compound  space group  system  functional  remark  result  lab value
Hf2 N7 Sc5  C2/m, no. 12  -  DFT-r2SCAN  -  least plasma energy over polarisations 5.04 eV; ratio of the second-greatest to the greatest of the three principal plasma energies 0.93; share of sunlight that a flat surface absorbs 42 %; transmittance of daylight through a film 10 nm thick 95 %; plasmonic quality −ε1/ε2 at 633 nm 0.34; reflectance at 633 nm 29 %  -
Pd3Zn4  I4/mmm  -  DFT-r2SCAN  -  formation energy -0.51 eV/atom  -
N4 O1 Ti5  C2/m, no. 12  -  DFT-r2SCAN  -  density 5.41 g/cm³; energy above competing phases 10 meV/atom; cohesive energy 6.65 eV/atom; states at Fermi level 0.44 per eV per atom  -
BaThO3  Pnma  -  DFT-HSE06  -  formation energy -3.45 eV/atom  -
Ge4 Ta3 Y2  P21/c, no. 14  -  DFT-r2SCAN  -  volume 18.6 Å³/atom  -
Be6B2S  Immm  (021) surface  DFT-r2SCAN  -  surface energy 1.16 J/m2  -
bixbyite lutetium oxide  -  -  DFT-HSE06  -  calculated band gap 5.36 eV  band gap 5.5 eV (optical edge)
A-site-ordered perovskite calcium copper titanate  -  temperature: 300  Boltzmann equation in PET-OMat, on a structure that the potential relaxed and DFT didn't  without scattering by spins  lattice thermal conductivity along b at 300 K by the Boltzmann equation in a learned potential 3.91 W/(m K); lattice thermal conductivity along c at 300 K by the Boltzmann equation in a learned potential 3.91 W/(m K)  -